{"formula": "monoclinic PbWSe4", "sg": "P2/m", "xc": "vdW-DF-cx", "E_f [eV atom⁻¹]": -0.24}
{"formula": "Ti2TaWN4", "sg": "P3m1", "xc": "SCAN", "remark": "doubtful: it includes the strain energy of another functional's geometry", "E_f [eV atom⁻¹]": -1.26}
{"formula": "MgRuO3", "sg": "R-3", "xc": "rev-vdW-DF2", "remark": "doubtful: it includes the strain energy of another functional's geometry", "E_f [eV atom⁻¹]": -1.79}
{"formula": "trigonal W3NbS7Se", "sg": "P3m1", "xc": "r2SCAN", "remark": "doubtful: it includes the strain energy of another functional's geometry", "E_f [eV atom⁻¹]": -0.91}
{"formula": "ScInCS", "sg": "P3m1", "xc": "PBE+D3(BJ)", "E_f [eV atom⁻¹]": -0.37}
{"formula": "rhombohedral NaIF2", "sg": "R-3m", "xc": "PBEsol", "E_f [eV atom⁻¹]": -1.71}
{"formula": "hexagonal Na6CO", "sg": "P-6m2", "xc": "MACE-MPA-0 (machine-learned potential)", "E_f [eV atom⁻¹]": 0.10}
{"formula": "trigonal Mg2CdZnS4", "sg": "P3m1", "xc": "r2SCAN", "remark": "doubtful: it includes the strain energy of another functional's geometry", "E_f [eV atom⁻¹]": -1.25}
{"formula": "trigonal HgCdZn2O4", "sg": "P3m1", "xc": "PBE", "E_f [eV atom⁻¹]": -0.96}
{"formula": "rhombohedral Hf2ZrTi2O10", "sg": "R3m", "xc": "vdW-DF", "remark": "doubtful: it includes the strain energy of another functional's geometry", "E_f [eV atom⁻¹]": -3.31}
{"formula": "monoclinic Sc4In3GaN8", "sg": "Pm", "xc": "MACE-MPA-0 (machine-learned potential)", "E_f [eV atom⁻¹]": -0.84}
{"formula": "quartz (silica)", "sg": "P3221", "xc": "r2SCAN+rVV10", "remark": "doubtful: it includes the strain energy of another functional's geometry", "E_f [eV atom⁻¹]": -3.08, "lab value": "formation enthalpy -910.94 kJ/mol (alpha quartz)"}
{"formula": "tetragonal YAl7N8", "sg": "P4/mmm", "xc": "PET-OMat-S (machine-learned potential)", "E_f [eV atom⁻¹]": -1.15}
{"formula": "Li5FBr4", "sg": "I4/mmm", "xc": "PBE", "E_f [eV atom⁻¹]": -1.79}
{"formula": "tetragonal LaCaBi", "sg": "I4/mmm", "xc": "PBEsol", "E_f [eV atom⁻¹]": -0.78}
{"formula": "tetragonal magnesium titanate", "sg": "P4mm", "xc": "PBEsol", "E_f [eV atom⁻¹]": -2.80, "lab value": "MgTiO3 (R-3): formation enthalpy -1572 kJ/mol (powder, 298 K, quoted from thermochemical tables)"}
{"formula": "trigonal ordered HfSe1.2Te0.8", "sg": "P3m1", "xc": "r2SCAN", "remark": "doubtful: it includes the strain energy of another functional's geometry", "E_f [eV atom⁻¹]": -1.31}
{"formula": "PtAuSn8", "sg": "C222", "xc": "r2SCAN", "remark": "doubtful: it includes the strain energy of another functional's geometry", "E_f [eV atom⁻¹]": -0.09}
{"formula": "HfGeO4", "sg": "Pnc2", "xc": "PBE", "E_f [eV atom⁻¹]": -2.53}
{"formula": "tetragonal Cu2InGaSe4", "sg": "I-4", "xc": "PBE+D3(BJ)", "E_f [eV atom⁻¹]": -0.41}
{"formula": "tetragonal Sr2ZrTaO6", "sg": "P4/mmm", "xc": "r2SCAN+rVV10", "remark": "doubtful: it includes the strain energy of another functional's geometry", "E_f [eV atom⁻¹]": -3.42}
{"formula": "cubic Li2AgAl", "sg": "F-43m", "xc": "PBEsol", "E_f [eV atom⁻¹]": -0.26}
{"formula": "rhombohedral yttrium orthoaluminate", "sg": "R-3c", "xc": "RPBE", "remark": "doubtful: it includes the strain energy of another functional's geometry", "E_f [eV atom⁻¹]": -3.07, "lab value": "YAlO3 (perovskite, Pnma): formation enthalpy -1813.4 kJ/mol (298 K)"}
{"formula": "Hf2S2SeTe", "sg": "P3m1", "xc": "PET-OMat-S (machine-learned potential)", "remark": "doubtful: it includes the strain energy of another functional's geometry", "E_f [eV atom⁻¹]": -1.30}
{"formula": "C11b tungsten disilicide", "xc": "LDA", "E_f [eV atom⁻¹]": -0.43, "lab value": "formation enthalpy -22.2 kcal/mol (298 K, listed as formation energy)"}
{"formula": "orthorhombic Pb2TiSnO6", "sg": "Pmm2", "xc": "r2SCAN", "E_f [eV atom⁻¹]": -2.08}
{"formula": "rhombohedral LaYSc2O6", "sg": "R32", "xc": "r2SCAN", "E_f [eV atom⁻¹]": -3.83}
{"formula": "trigonal ordered Cd0.5Hg0.5S", "sg": "P3m1", "xc": "optB88-vdW", "E_f [eV atom⁻¹]": -0.58}
{"formula": "rhombohedral Ru4Pb3Si", "sg": "R3", "xc": "r2SCAN", "E_f [eV atom⁻¹]": 0.31}
{"formula": "monoclinic Cs2Zn2Sb2SeS5", "sg": "Cm", "xc": "PBE+D3(BJ)", "remark": "doubtful: it includes the strain energy of another functional's geometry", "E_f [eV atom⁻¹]": -0.77}
{"formula": "cubic AgCuNiIn", "sg": "F-43m", "xc": "LDA", "E_f [eV atom⁻¹]": 0.04}
{"formula": "trigonal Al3PAsSb", "sg": "P3m1", "xc": "r2SCAN", "E_f [eV atom⁻¹]": -0.48}